Formula; Space group; Case; measured; Functional; Remark; Result
ordered Cd0.8Zn0.2Te; R3m; -; -; PET-MAD-S 1.6 (machine-learned potential); -; bulk modulus K 39 GPa
AsGa2AlN4; Pm; -; -; HSEsol; doubtful: the step to a band edge, which was taken from another method's bands, may not hold here; calculated VBM–CBM gap 0.57 eV
β-SnSe; -; +1.6% equibiaxial strain in (010), other strain components zero; unstrained SnSe (orthorhombic (GeS-type, Pnma)): smallest direct gap 1.07 eV (single crystal, 20 K, photoreflectance); DFT (LDA); doubtful; calculated smallest valence-to-conduction band gap at the same k-point 0.487 eV
Lu5Sn3; P63/mcm; -; -; PET-OMat-S (machine-learned potential); -; E_form -0.68 eV atom⁻¹
PdNiGe2; P2_1/m; (001) biaxial strain, ε = +1%; -; DFT-PBEsol; -; "lattice parameter along the a axis 5.615 Å; b-axis lattice constant 3.521 Å; c-axis lattice parameter 5.917 Å; theoretical density 8.812 g/cm³; avg. NN distance r_NN 2.394 Å; shortest center-to-vertex distance in the Ni coordination polyhedron 2.331 Å"
PtSiCSn; R3m; -; -; rev-vdW-DF2; -; V/N 16.4 Å³/atom
TaVSe5; Pm; at 4 GPa; -; DFT-PBE; -; net spin moment 0.06 μB/atom
L10 NiFe; -; +2% equibiaxial strain in (001), other strain components zero; unstrained Fe0.5Ni0.5 (alloy, Fm-3m): ordered moment 2.54 μB (single crystal, for Fe, 300 K, disordered, neutron scattering); DFT-PBE; -; "DOS within ~0.2 eV of E_F 0.702 states/eV per atom; Fermi-surface average of v_F 4.357 10⁵ m/s; spin polarization near E_F -51.51 %; maximum local spin moment 2.874 μB; elastic strain energy 11.31 meV/atom; mean in-plane stress (negative in compression) 7.339 GPa"
c-HfO2; -; -; -; DFT (LDA); -; electron effective mass 0.79 m0
WTiMo2Te8; Pmm2; ε_[100] = -1.5%, uniaxial; -; rev-vdW-DF2; -; "lattice parameter along the a axis 3.515 Å; b-axis lattice constant 13.92 Å; c-axis lattice parameter 6.235 Å; theoretical density 7.860 g/cm³; avg. NN distance r_NN 2.734 Å; shortest center-to-vertex distance in the Ti coordination polyhedron 2.744 Å"
α-Si3N4; P31c; +2.4% [0001] uniaxial strain, lateral dimensions fixed; -; DFT-PBE; -; "hole effective mass (harmonic mean over directions) 1.512 m0; uniaxial stress (tension positive) 10.02 GPa"
Sn3ZnO4; -; 2D form, +1.5% in-plane biaxial strain; -; HSE06@PBE; doubtful; E_vac − E_CBM 2.50 eV
Ba3ZrNb2O9; P4/mmm; -; -; MACE-MPA-0 (machine-learned potential); -; V/N 14.7 Å³/atom
TiTaO4; I-4m2; -; -; DFT-PBE; -; E_form -2.86 eV atom⁻¹
ordered PbTe0.5S0.5; R-3m; -; -; DFT-PBEsol; -; E_form -0.44 eV atom⁻¹
CoNiSi2Sb2; R3m; -; -; DFT (LDA); -; V/N 16.4 Å³/atom